1. Zn₂Na₃SbO₆ (C2/m, No. 12): the RPA on the volume (on PBEsol's orbitals) volume by the RPA 11.17 Å³ per atom
2. low-pressure Mg₃BN₃: the RPA on the volume (on PBEsol's orbitals) volume by the RPA 12.46 Å³ per atom [measured: volume = 12.46 Å³/atom (diffraction)]
3. Fe2SeS3 (Pm): the RPA on the volume (on PBEsol's orbitals) volume by the RPA 14.36 Å³ per atom
4. Na2Zn2TeO6 (C2221): the RPA on the volume (on PBEsol's orbitals) volume by the RPA 12.26 Å³ per atom
5. Li3CuO3 (P42/mnm): the RPA on the volume (on PBEsol's orbitals) volume by the RPA 9.74 Å³ per atom
6. Fr2PdBr2Cl2 (Cmmm): the RPA on the volume (on PBEsol's orbitals) volume by the RPA 40.18 Å³ per atom
7. Li5BO4 (Pmmn): the RPA on the volume (on PBEsol's orbitals) volume by the RPA 7.99 Å³ per atom
8. PtLi₈O₆ (R3̄, No. 148): the RPA on the volume (on PBEsol's orbitals) volume by the RPA 8.47 Å³ per atom
9. NaRhGeO4 (Pmc21): the RPA on the volume (on PBEsol's orbitals) volume by the RPA 10.08 Å³ per atom
10. CoNaSi₂O₆ (C2/c, No. 15): the RPA on the volume (on PBEsol's orbitals) volume by the RPA 10.10 Å³ per atom
11. LiCaBi (Pnma): the RPA on the volume (on PBEsol's orbitals) volume by the RPA 25.60 Å³ per atom
12. NaCuCo2O4 (P-3m1): the RPA on the volume (on PBEsol's orbitals) volume by the RPA 9.84 Å³ per atom